DFT results

With r2SCAN meta-GGA, we obtain for CsNa₂PO₄ (space group I4̄2m) a volume of 15.7 Å³/atom.
With BLYP, we obtain for ZnSnF6 (space group R-3) a volume of 14.3 Å³/atom. Experimentally, ZnSnF6 (R-3) has a volume of 13.55 Å³/atom (diffraction).
With r2SCAN meta-GGA, we obtain for CoNiIn12 (space group I4/mmm) a volume of 23.2 Å³/atom.
Calculations on W2RuCo5 (space group Amm2) with PET-OMat-S (machine-learned potential) yield a volume of 12.1 Å³/atom.
Calculations on Rh3Pt4 (space group Immm) with r2SCAN meta-GGA yield a volume of 14.7 Å³/atom.
With DFT (PBEsol), we obtain for B₂Al₄As₅P (space group P3m1) a volume of 19.4 Å³/atom.
Calculations on the lanthanum yttrium aluminum oxide LaYAl₂O₆ (space group Imm2) (at 6 GPa) with r2SCAN meta-GGA yield a volume of 10.2 Å³/atom.
With rev-vdW-DF2, we obtain for Pd₆BBi₂ (space group Fm3̄m) a volume of 16.6 Å³/atom.